r²SCAN predicts that Ga2 Li1 Mg1 in I4/mmm has a fraction of incident solar radiation absorbed by a flat surface of 17 %, a −Re(ε)/Im(ε) at a wavelength of 250 nm of 1.64, a R at 250 nm of 71 %, a light transmittance τ$_v$ of a layer of thickness 10 nm under daylight illumination of 30 %, a difference in %R between polarizations (λ = 250 nm) of 6 points and a ratio of the two largest principal plasma energies (smaller/larger) of 1.
r2SCAN+rVV10 gives C2 Cs1 O2 in C2/m a computed band gap E$_g$ of 3.0 eV.
HSE gives CaAgAs in P-62m a net magnetization of 0.0 μB per atom.
r2SCAN+rVV10 gives Ga2 La2 Te1 in P6$_3$/mmc a V/N of 28 Å³/atom.
r2SCAN+rVV10 gives F2 K1 O2 V1 in P2$_1$/m an E$_f$ of -2.9 eV per atom.
r2SCAN, of the electrons alone, at long wavelengths gives Li2 Sn1 Te2 in P-3m1 a birefringence of 0.848 and an index of refraction of 3.440.
HSE gives O11 Sr1 Ta4 in P6$_3$22 a computed band gap E$_g$ of 5.1 eV.
r²SCAN gives Ga1 La3 O6 in Cmc2$_1$ a net magnetization of 0.0 μB per atom.
r2SCAN+rVV10 predicts that platinous bromide in R-3 has a density of 6.49 g cm⁻³ and a cohesive energy of the solid of 3.23 eV per atom. Measurements on PtBr2 (phase not stated) find a density of 6.652 g/cm³ and a cohesive energy of 2.96 eV per atom (heats of formation).
HSE gives caesium hydroxide in Cmc2$_1$ a computed band gap E$_g$ of 5.4 eV.
r2SCAN+rVV10, harmonic predicts that Cs2TeI6 in Fm-3m has a r²SCAN maximum phonon frequency ω$_{max}$ of 180 1/cm, a largest imaginary phonon frequency (r2SCAN, given as negative, 0 if none) of 0 1/cm, a lowest zone-center optical phonon frequency from r2SCAN (imaginary modes shown as negative) of 16 1/cm, an average vibrational frequency of Cs (r2SCAN) of 41 1/cm, a single-axis r.m.s. atomic displacement √⟨u²⟩ of Cs at T = 0 K (r2SCAN meta-GGA) of 0.058 Å and an average force constant of the Cs atoms from the r2SCAN meta-GGA of 14 N/m.
GGA-PBE gives ordered Mg$_{0.5}$Zn$_{0.5}$O in I4$_1$/amd an electron band mass of 0.27 m0.
r2SCAN, from the Fermi surface gives Pd3 Th1 in Pm-3m a directionally averaged Drude plasma energy of 1.98 eV.
r2SCAN+rVV10 predicts that Rb2ZnTe2 in Pmmn has a density of 4.23 g cm⁻³, a decomposition energy ΔE$_d$ (compound minus competing phases) of 70 meV/atom and a cohesive energy of the solid of 2.64 eV per atom.
r²SCAN gives In1 Nb1 S2 in P-6m2 a V/N of 21 Å³/atom.
rev-vdW-DF2 gives gallium chloride in C2/m a V/N of 29 Å³/atom. Measurements on it find a volume of 29.31 Å³/atom (diffraction).
r²SCAN predicts that Ba1 Bi2 in Fd-3m has an E$_f$ of -0.7 eV per atom.
r²SCAN predicts that La1 O1 Os1 P1 in P4/nmm has an E$_f$ of -2.1 eV per atom.
r²SCAN predicts that H2 Li2 Pd1 Pt1 in Pmmm has a resistivity ρ at 300 K of 3 μΩ·cm.
r²SCAN gives Li2 Na1 Se4 Ta1 in I-42m a computed direct gap E$_g$^dir of 2.75 eV.
r²SCAN gives H5 K1 Na1 Rh1 in Ama2 a density of 2.53 g cm⁻³, a decomposition energy ΔE$_d$ (compound minus competing phases) of 16 meV/atom and a cohesive energy of the solid of 2.75 eV per atom.
GGA-PBEsol predicts that Ta2N3 in P-4m2 has a density of 13.29 g cm⁻³ and an electronic DOS g(E$_F$) of 0.20 per eV per atom.
r²SCAN predicts that PbDy2Si2S8 in C2/c has a static dielectric constant ε$_0$ of 19.
DD-r2SCANH with spin-orbit coupling predicts that Si2N2IBr in Pc has an offset of the lowest direct gap above the band gap computed with DD-r²SCANH of 0.00 eV.
r²SCAN gives La1 Si3 Sr1 in Cmcm an E$_f$ of -0.6 eV per atom.
Boltzmann equation in PET-MAD, on a structure that the potential relaxed and DFT didn't gives Ag2 I6 P2 Zn5 in I-42m (temperature: 300) a mean lattice thermal conductivity κ$_L$ at 300 K (BTE, machine learning potential) of 0.53 W/m·K, a lattice contribution to the thermal conductivity at 300 K, maximum over all directions (Boltzmann transport, machine-learnt potential) of 0.54 W/m·K, a phonon thermal conductivity κ$_{ph}$ in the direction where it is lowest, from the Boltzmann equation with an ML potential at 300 K of 0.52 W/m·K, a ratio of κ$_L$ along the most conductive direction to that along the least conductive at 300 K (Boltzmann transport, ML interatomic potential) of 1.04, an orientation-averaged phonon thermal conductivity at 300 K excluding phonon-isotope scattering (BTE with MLIP force constants) of 0.54 W/m·K and a MLIP-predicted mean relative line width of the phonon modes at 300 K from the Peierls-Boltzmann equation of 3.4 %.
linear response in PBEsol gives In1 Li2 Rh1 in F-43m an electron-phonon mass enhancement parameter λ of 0.26.
r²SCAN predicts that Sr1 Tl3 in P6$_3$/mmc has a V/N of 30 Å³/atom.
r2SCAN+rVV10 gives Cs2Ti2O5 in C2/m a density of 4.63 g cm⁻³, a decomposition energy ΔE$_d$ (compound minus competing phases) of -15 meV/atom and a cohesive energy of the solid of 5.80 eV per atom.
r²SCAN gives Ba1 Ga1 H1 Si1 in P3m1 a computed band gap E$_g$ of 0.8 eV.
r2SCAN+rVV10 gives Cl1 In5 S2 in I4/mcm an E$_f$ of -0.4 eV per atom.
r²SCAN predicts that Ca1 N8 in P4/mmm has a net magnetization of 0.0 μB per atom.